Calculated properties

* HgBiSb (space group P21/m): r²SCAN+rVV10 mean atomic volume 33.8 Å³/atom
* AlCrAsO6 (space group P-31c): r²SCAN+U σ_abs/V for a small spherical nanoparticle in water at λ = 400–700 nm 3.9 μm²/μm³, σ_abs/V for a small spherical nanoparticle in water at λ = 700–1350 nm 13 μm²/μm³
* LiTiI4 (space group P2/m): r²SCAN+U+rVV10 magnetic moment per atom 0.17 μ_B/atom
* Ca2Mg5P3N2 (space group I4/mmm): r²SCAN Re εr at 633 nm wavelength 4.5, imaginary part of the dielectric function at 633 nm 0.60
* PdAuAl (space group Cmcm): r²SCAN reflectivity (450 nm) 37 %, reflectivity (550 nm) 66 %, reflectivity (633 nm) 80 %, reflectivity (650 nm) 81 %
* BaGaPaO5 (space group C2/c): r²SCAN nearest-neighbour Ga–O distance 1.86 Å, nearest-neighbour Pa–O distance 2.13 Å, nearest-neighbour Ba–O distance 2.60 Å
* YBiSiO5 (space group Pbca): r²SCAN a-axis hole effective mass 5.7 m₀, hole effective mass along b 13 m₀, effective hole mass along the crystallographic c axis 14 m₀
* Hf6FeSi2 (space group P-62m): r²SCAN T_Curie 225 K, molecular-field ordering temperature 420 K, θCW 420 K, bandwidth of the spin-wave dispersion 176 meV
* ThRu2 (space group Fd-3m): r²SCAN mean atomic volume 18.6 Å³/atom; vs expt.: volume = 18.67 Å³/atom (diffraction)
* SrAu9Al2 (space group I41/amd): r²SCAN Vzz(Sr) -0.50 ×10²¹ V/m², electric field gradient asymmetry η at the strontium nucleus 0.00, magnitude of the Sr quadrupole coupling constant 3.67 MHz, highest zero-field quadrupole resonance frequency of the Sr nuclei 0.612 MHz, Vzz(Al) 1.35 ×10²¹ V/m², electric field gradient asymmetry η at the aluminum nucleus 0.27
* VCoRuRh (space group Pmmm): r²SCAN mean atomic volume 12.7 Å³/atom
* Li4PtCrO6 (space group C2): r²SCAN nearest-neighbour Cr–O distance 1.91 Å, nearest-neighbour Pt–O distance 2.02 Å, nearest-neighbour Li–O distance 2.04 Å